Calculated properties

crystal; space group; case; method; bulk elastic modulus [GPa]; measured
NiVO4; C2/m; -; r²SCAN+U; 100; -
orthorhombic CrWO4; #65; -; DFT (r2SCAN); 245; -
monoclinic Sc2NiSi; #11; -; DFT (r2SCAN); 100; -
LaMn2GeN; Cmcm; -; DFT (r2SCAN); 96; -
tetragonal Ni2O(SO4); #141; -; r²SCAN+U; 142; -
BaO; P63/mmc; -; r²SCAN+rVV10; 63; BaO (Fm-3m): bulk modulus = 70.7 GPa (298 K, adiabatic)
tetragonal K2BaSb2O7; #139; -; DFT (r2SCAN); 97; -
BaFe2P2; I4/mmm; -; DFT (r2SCAN); 63; -
Y2TeSe2; Immm; -; r²SCAN+rVV10; 44; -
β-boron suboxide; -; -; DFT (r2SCAN); 236; B6O (R-3m): bulk modulus = 223 GPa (ceramic, 298 K, with <1% boron, extrapolated to zero porosity)
rhombohedral Mg3Ni3MnO8; #166; -; r²SCAN+U; 168; -
Mo3Mn3B8; Pmm2; -; DFT (r2SCAN); 230; -
K3Ag3Sb2; R-3m; -; r²SCAN+rVV10; 24; -
Sc3N2; R-3m; -; DFT (r2SCAN); 123; -
rhombohedral Zn5Se4S; #160; -; r²SCAN+rVV10; 70; -
orthorhombic CrCoIr2; #59; -; DFT (PBEsol); 342; -
YFe2Si2; I4/mmm; -; DFT (PBEsol); 154; -
monoclinic Y5ZrN6; #12; -; DFT (r2SCAN); 185; -
rhombohedral Ta2Be17; #166; -; DFT (r2SCAN); 148; -
MgInGaO4; R3m; -; DFT (r2SCAN); 169; -
cubic W7Cr; #229; -; DFT (r2SCAN); 306; -
tetragonal LiScSb; #129; -; DFT (r2SCAN); 57; -
orthorhombic Au2TiAl; #59; -; DFT (r2SCAN); 155; -
ilmenite-type CuVO3; #148; -; r²SCAN+U; 147; -
tetragonal V2Ru3In; #123; -; DFT (PBEsol); 218; -
orthorhombic Ti3Zn2Al2; #65; -; DFT (PBEsol); 121; -
cubic Co4Ga3Ge; #229; -; DFT (r2SCAN); 187; -
cubic barium fluoride; #225; -; DFT (r2SCAN); 61; bulk modulus = 58.12 GPa (fluorite, 298 K, adiabatic, pulse superposition)
Li2TeS3; P21/c; -; r²SCAN+rVV10; 29; -
rhombohedral sodium niobate; #161; -; DFT (r2SCAN); 119; NaNbO3 (Pbcm): bulk modulus = 157.5 GPa (298 K)
lacunar spinel GeV4S8; -; -; DFT (r2SCAN); 64; bulk modulus = 105 GPa (give or take 4, at room temperature, by x-ray diffraction under pressure, on a powder)
orthorhombic La3Ag4Sn4; #71; non-spin-polarized; DFT (r2SCAN); 72; -